DFT results

Task: estimate the r²SCAN result for the V_O[0] defect in Th₄SrBa₃O₁₂ [R3c, #161] (O-rich).
Answer: formation energy 6.66 eV

Task: estimate the RPBE result for IrPdO₄(101̄) surface [P2/m, #10].
Answer: energy of chlorine adsorption with the revised Perdew–Burke–Ernzerhof (RPBE) functional 0.55 eV

Q: What does HSE give for ZrBi₂O₅ [Pnma, #62]?
A: The calculated band gap is 2.46 eV.

Q: What does r²SCAN give for TiCuSi [Pnma]?
A: The total magnetic moment per atom is 0.00 μB per atom.

Q: What does r2SCAN+rVV10 give for Li8Zn4Al2VSbS16 [P2]?
A: The total magnetic moment per atom is 0.00 μB per atom.

Task: estimate the r2SCAN+rVV10 result for ZnBeAsI [P2₁/m, #11].
Answer: shear modulus 19 GPa and Young's modulus E 47 GPa

Q: What does r²SCAN give for Ti₇Mg₄N₁₂ [C2, #5]?
A: The heat of formation is -1.57 eV/atom.

Task: estimate the RPBE result for Zn₄Ru₃Ni₉Ba₇KGeAs₁₅(001) surface [Pmm2, #25] (remark: on the first side of (001), next to Ge).
Answer: E_ads(dissociated H₂, adjacent fragments, RPBE) 0.28 eV

Task: estimate the PBEsol ΔSCF, scaled to measurement result for Ba₃CaBe₄C₂N₈ [P4/nbm, #125] (site: Ba2).
Answer: estimated position of the lowest-energy 4f–5d absorption of trivalent cerium 2.72 eV

Task: estimate the HSE result for rhombohedral BiAlO3 [R3c].
Answer: heat of formation -2.08 eV/atom

Q: What does r²SCAN give for the V_Ca[0] defect in SnCa₂Te₃ [I4/mmm, #139] (Ca-rich)?
A: The formation energy is 3.70 eV.

Task: estimate the r²SCAN result for Zn₂Ir₂NiGeSb [P4/nmm, #129].
Answer: volume 17.1 Å3/atom

Q: What does HSE give for LiNaO [P4/nmm, #129]?
A: The calculated direct gap Eg^dir is 4.68 eV.

Q: What does r²SCAN give for SnBa₂O₃ [P2₁/c, #14]?
A: The total magnetic moment per atom is 0.00 μB per atom.

Task: estimate the r²SCAN result for the (10-14) surface of CaAl3 [R-3m].
Answer: WF 3.11 eV

Q: What does r²SCAN give for ReAgO₃ [Pn3̄, #201] (remark: the magnetic order is undecided)?
A: The highest magnetic moment on any atom is 0.13 μB, the saturation magnetic polarisation Js is 0.06 T, the magnitude of the spin polarisation P at the Fermi energy is 17 % and the FM stabilisation energy against the most favourable competing order is 2 meV per magnetic atom.